AlB3N2P2 in Imm2
functional: PET-OMat-S (machine-learned potential)
volume: 14.7 Å³/atom

rock salt cesium fluoride in Fm-3m, #225
functional: DFT-PBEsol
volume: 26.5 Å³/atom
lab value: volume 27.11 Å³/atom (diffraction)

GaAl4As5 in I-4
functional: DFT-PBEsol
volume: 23.0 Å³/atom

ordered Sc0.6Al0.4N in C2/m, #12
functional: PET-OMAD-S (machine-learned potential)
volume: 10.1 Å³/atom

CuScSe2 in I-42d
functional: DFT-PBEsol
volume: 23.6 Å³/atom

WAs2 in C2/m
functional: MACE-MPA-0 (machine-learned potential)
volume: 17.4 Å³/atom

calcium zirconium sulfide in Pnma, #62
functional: MACE-MPA-0 (machine-learned potential)
volume: 22.2 Å³/atom

AlB2-type vanadium diboride in P6/mmm, #191
functional: DFT-r2SCAN
volume: 7.8 Å³/atom
lab value: volume 7.82 Å³/atom (diffraction)

GaAl2ScO6 in Cm, #8
functional: DFT-PBEsol
volume: 9.9 Å³/atom

B2 ScAg in Pm-3m
functional: PET-MAD-S 1.6 (machine-learned potential)
volume: 20.0 Å³/atom
lab value: volume 19.86 Å³/atom (diffraction)

osbornite (titanium nitride)
functional: MEAM (force field)
volume: 9.5 Å³/atom
lab value: volume 9.49 Å³/atom (diffraction)

Ba3NP in Pm-3m, #221
functional: PET-OMAD-S+D3(BJ) (machine-learned potential)
volume: 29.0 Å³/atom

HfSiC2 in R3m, #160
functional: DFT-PBE
volume: 13.4 Å³/atom

diindium pentatelluride in I4/m, #87
functional: PET-OMat-S (machine-learned potential)
volume: 36.9 Å³/atom
lab value: In2Te5 (C2/c): volume 35.19 Å³/atom (diffraction)

ordered Ga0.8Al0.2As0.8Sb0.2 in Cm, #8
functional: MACE-MPA-0 (machine-learned potential)
volume: 24.7 Å³/atom

Al3Ga2InAs2P4 in P1, #1
functional: MACE-MPA-0+D3(BJ) (machine-learned potential)
volume: 21.9 Å³/atom

ordered YPtSn0.75Ge0.25 in P-43m, #215
functional: DFT-PBEsol
volume: 23.1 Å³/atom

CsRbSnCl6 in F-43m
functional: DFT-PBE
volume: 33.1 Å³/atom

CdHgSSe in R3m
functional: MACE-MPA-0+D3(BJ) (machine-learned potential)
volume: 27.5 Å³/atom

MoTi2HfN2 in C2, #5
functional: DFT-PBEsol
volume: 12.9 Å³/atom

WMoTe4 in Cm
functional: rev-vdW-DF2
volume: 25.6 Å³/atom

Al5GaAsP5 in Pmm2, #25
functional: PET-OMat-S (machine-learned potential)
volume: 21.3 Å³/atom

ordered In0.6Al0.2Ga0.2As0.2Sb0.8 in Cm, #8
functional: DFT (LDA)
volume: 30.0 Å³/atom

ordered Zn2Sn0.5Si0.5O4 in F-43m, #216
functional: vdW-DF-cx
volume: 10.8 Å³/atom